DFT results

Within HSE06+D3, monoclinic In1 S2 Se1 Y1 in Cm, no. 8 is found to have a lattice constant a of 6.999 Å, a unit-cell parameter b of 4.039 Å, a lattice parameter c of 9.392 Å, a ρ_calc of 4.339 g/cm^3, a mean nearest-neighbour (NN) spacing of 2.569 Å and an average nearest-neighbor distance for selenium atoms of 2.750 Å. Within r2SCAN, orthorhombic Al1 Bi1 O3 in Pcca, no. 54 is found to have a V/N of 13.3 Å³/atom. Within PBEsol, the (1 1 0) surface plane of tetragonal Co1 Ga1 Ru1 V1 in P4mm, no. 99 (8.4-Å-thick slab) is found to have a calculated bandgap of 0.00 eV. Within HSE06, orthorhombic Co4 Ir4 Nb3 Ti1 in Imm2, no. 44 is found to have a calculated bandgap of 0.00 eV. cubic Rb2TiF6 in Fm-3m was studied in r2SCAN, where its lattice constant a equals 8.580 Å. orthorhombic Mg1 Ni2 O5 in C2221, no. 20 was studied in r2SCAN, where its maximum site-projected spin moment equals 1.016 Bohr magnetons. The (11-20) surface plane of rhombohedral La2 Mg3 Zn3 in R3m, no. 160 (10.0-Å-thick slab) was studied in HSE06, where its work function φ equals 3.39 eV. Within PBEsol, the Pb_Nb defect in trigonal niobium diboride in P-3m1, no. 164 (1 of 18 replaced) is found to have a near-Fermi-level density of states (DOS, window half-width ≈ 0.4 eV) of 0.341 states/eV per atom. Within HSE06, the (110) surface of Si in C2/m (10.8 Å film, hydrogen-capped) is found to have a calculated bandgap of 2.52 eV. When bulk Si (crystalline, Fd-3m) is measured, the band gap is 1.1 eV. Within HSE06, the Cl_O defect (next to 1 Nb) in monoclinic Mg3 Nb2 O8 in C2/m, no. 12 (1 of 16 replaced) (remark: doubtful: it includes the strain energy of another functional's geometry) is found to have a ΔE_sub of 3.39 eV. Cu substituting for Zn (site 2 of 3) in Zn2SiO4-V in Imma (1 in 8) was studied in r2SCAN, where its net μ_spin per cell equals 1 Bohr magnetons and its maximum site-projected spin moment equals 0.700 Bohr magnetons. Within r2SCAN, trigonal barium nitride hydride in P-3m1, no. 164 is found to have a V/N of 23.0 Å³/atom. In experiments on Ba2NH (R-3m), the volume is 23.97 Å³/atom (293 K, diffraction). The Mn_Nb^× defect (site 4 of 5) in tetragonal Mn1 Nb14 W1 in P4/mmm, no. 123 (pure-element reservoirs, 32-atom supercell) was studied in PET-OMat-S (machine-learned potential), where its ΔEf equals 0.11 eV. Within r2SCAN, the (1 1 0) surface plane of tetragonal Mo1 Rh1 in P4/mmm, no. 123 (7.7-Å-thick slab) is found to have a surface formation energy of 3.04 J/m2. Within BEEF-vdW, rhombohedral Cd3 Hg1 Se8 Sn4 in R3m, no. 160 is found to have a formation enthalpy of -0.32 eV/atom. Within v2-sregTM, the P_N defect in tetragonal Ir1 La1 N1 Si1 in P4/nmm, no. 129 (1 of 8 replaced) is found to have a near-Fermi-level density of states (DOS, window half-width ≈ 0.4 eV) of 0.297 states/eV per atom.